Computed values

r2SCAN+rVV10 run on lead tin oxide PbSn4O9 [C2] finished: electron effective mass = 1.40 m_e
r2SCAN+rVV10 run on 2H-TaS2, under uniaxial strain of +1.2% in the [1-100] direction finished: volume = 19.5 Å³/atom [experiment: unstrained TaS2 (P63/mmc): volume 19.18 Å³/atom (diffraction)]
PBEsol run on YTaN2O [Fmmm] finished: volume = 12.1 Å³/atom
WC run on RuO2 [P42/mnm] (remark: doubtful: it includes the strain energy of another functional's geometry) finished: formation energy = -1.12 eV/atom [experiment: formation enthalpy -305.1 kJ/mol (298 K, Kubaschewski thermochemical tables)]
PBEsol run on platinum bismuth selenide PtBiSe [Pmn2_1] finished: elastic Debye temperature = 188.8 K
rev-vdW-DF2 run on SbF5 [I4/m] finished: volume = 14.0 Å³/atom
PBEsol+DMFT run on intermetallic Ca2Rh3Zn [R-3m] finished: largest lasting moment of a d shell in the paramagnet = 0.114 μB, largest instantaneous moment of a d shell = 1.083 μB, mass enhancement of the quasiparticles = 1.203
SevenNet-l3i5 (machine-learned potential) run on intermetallic LuIn2 [P6/mmm] finished: formation energy = -0.32 eV/atom
PET-OMat-S (machine-learned potential) run on Co3Ni2 [P-3m1] finished: shear modulus (Hill average) = 89.52 GPa, Young's modulus (Hill average) = 227.4 GPa, elastic constant C11 = 300.8 GPa, elastic constant C12 = 111.8 GPa, elastic constant C13 = 81.28 GPa, elastic constant C33 = 335.4 GPa
rVV10 run on C18H12F4 [P-1], -2% uniaxial strain along [010] (remark: doubtful) finished: electron effective mass = 1.91 m_e
r2SCAN run on cobalt ruthenium arsenide CoRuAs2 [P2_1/m] finished: density = 8.988 g/cm³, mean distance to the nearest neighbour = 2.361 Å, lattice constant a = 5.374 Å, lattice constant b = 3.518 Å, lattice constant c = 6.056 Å, β of the conventional cell = 90.04 °
r2SCAN run on Zr4CdC3 [P63/mmc] finished: volume = 15.8 Å³/atom
MACE-MPA-0 (machine-learned potential) run on LaFe2Si2N [Cmmm] (remark: not the ground state; doubtful) finished: elastic Debye temperature = 501.9 K
LDA run on K2NiF4-type Ca2SiO4 [I4/mmm], at 4 GPa finished: volume = 10.0 Å³/atom [experiment: Ca2SiO4 (P21/c) at ambient pressure: volume 14.02 Å³/atom (298 K, diffraction)]
BEEF-vdW run on intermetallic MnRu [Imma], at the lattice parameters of VRu finished: magnetic moment = 1.62 μB/atom
PBEsol run on beta-Si3N4 finished: volume = 10.5 Å³/atom [experiment: volume 10.39 Å³/atom (200 K, diffraction)]
rev-vdW-DF2 run on IrAsO2F6 [Cmmm] finished: volume = 13.5 Å³/atom
TASK run on cesium palladium cadmium bromide Cs2PdCdBr6 [I4/mmm] finished: reflectance at 589 nm = 8.957 %, refractive index at 589 nm = 1.852, extinction coefficient at 589 nm = 0.059, refractive index at 193 nm = 1.752, extinction coefficient at 193 nm = 0.072
MS2 run on tin indium nitride Sn3InN [Pm-3m] finished: calculated band gap = 0.00 eV
r2SCAN run on CoIn2 [Fddd], -1.5% uniaxial strain along [001] finished: lattice constant a = 5.185 Å, lattice constant b = 9.508 Å, lattice constant c = 17.42 Å, density = 8.926 g/cm³, mean distance to the nearest neighbour = 2.647 Å, shortest distance from Co to its first shell of neighbours = 2.633 Å [experiment: CoIn2 (Fddd): a = 5.282, b = 9.402, c = 17.846 Å (diffraction, on the paper's own axes); unstrained CoIn2 (CuMg2 type, Fddd): density 8.68 g/cm³]
PBEsol run on Cd2HgS2Te [Imm2] finished: formation energy = -0.40 eV/atom
LDA run on CO2 [P6_222] (remark: doubtful) finished: hole mass (harmonic mean over directions) = 1.699 m_e
PBEsol run on LaZn2GeC [Cmcm], (001) biaxial strain, ε = +1.6% finished: density of states within about 0.2 eV of the Fermi level = 0.406 states/eV per atom, energy relative to the unstrained cell = 3.968 meV/atom, mean in-plane stress, positive in tension = 2.327 GPa
HSE06 run on orthorhombic perovskite SrZrO3 [Pnma], (100) biaxial strain, ε = +1% finished: volume = 14.0 Å³/atom [experiment: unstrained SrZrO3 (Pnma): volume 13.79 Å³/atom (diffraction)]
PBEsol run on Y4Ni2ZnGa [R-3m] (remark: without LO-TO splitting) finished: highest zone-center phonon = 182 cm-1
PBEsol run on intermetallic Mo3Pd5 [Pmm2] finished: volume = 14.8 Å³/atom
LDA run on NbPtSSe3 [P3m1] finished: volume = 20.0 Å³/atom
PBEsol+DMFT run on intermetallic Fe3Zn [Fm-3m] finished: largest lasting moment of a d shell in the paramagnet = 2.162 μB, largest instantaneous moment of a d shell = 2.501 μB
PBEsol run on zinc scandium hafnium oxide ZnSc2HfO6 [P-6m2] finished: volume = 12.0 Å³/atom
PBEsol run on intermetallic MnPt4Pd3 [I4/mmm] finished: formation energy = -0.17 eV/atom
r2SCAN run on Ca3HfTiO7 [I4mm], at 8 GPa finished: change in volume = -4.509 %
PBEsol run on BaAu2SiS3Se [P1] finished: median energy of the optical transitions = 4.747 eV